Simulation summary

ferberite (FeWO₄) (space group P2/c) | r²SCAN | formation energy per atom -2.05 eV per atom [experimental value: formation enthalpy = -1155 kJ/mol, or -1.9951 eV/atom (298 K)]
orthorhombic NdGaO₃ | PBEsol, harmonic, on the crystal relaxed again in that | highest Γ-point phonon frequency including LO-TO splitting 668 1/cm
CaTa4O11 (space group P6322) | revPBE | a-axis lattice constant 6.311 Å | lattice constant c 12.404 Å [experimental value: a = 6.217, c = 12.271 Å (X-ray diffraction)]
PbHfO₃ (space group Pbam) | GGA-PBE | K0 118 GPa [experimental value: bulk modulus = 142 GPa (orthorhombic perovskite)]
Ba₂GdNbO₆ (space group I4/m) | r²SCAN | a-axis lattice constant 5.992 Å | lattice constant c 8.561 Å [experimental value: a = 5.994, c = 8.511 Å (tetragonal)]
CdI2-type NiTe₂ | vdW-DF3-opt2 | V/N 22.5 Å³ per atom [experimental value: volume = 22.94 Å³/atom (diffraction)]
hexagonal YAlO₃ | revTPSS | a-axis lattice constant 3.468 Å | lattice constant c 11.383 Å [experimental value: a = 3.678, c = 10.52 Å (hexagonal)]
orthorhombic WTe₂ | HSE06+D3 (remark: the same as without the splitting, since it is a metal in HSE06+D3) | highest Γ-point phonon frequency including LO-TO splitting 254 1/cm
AlSb (space group F-43m) | r²SCAN-L | V/N 29.5 Å³ per atom [experimental value: volume = 28.86 Å³/atom (diffraction)]
cubic Laves phase LuIr₂ | r²SCAN | cohesive energy (Ec) 7.07 eV per atom
Ni2Si (space group Pnma) | GGA-PBE | a-axis lattice constant 5.018 Å | lattice parameter b 3.735 Å | lattice constant c 7.077 Å [experimental value: a = 5.001, b = 3.727, c = 7.054 Å (powder, Guinier X-ray diffraction, on the paper's own axes)]
Nb (space group Im-3m) | BEEF-vdW | K0 169 GPa [experimental value: bulk modulus = 173.03 GPa (low-temperature limit)]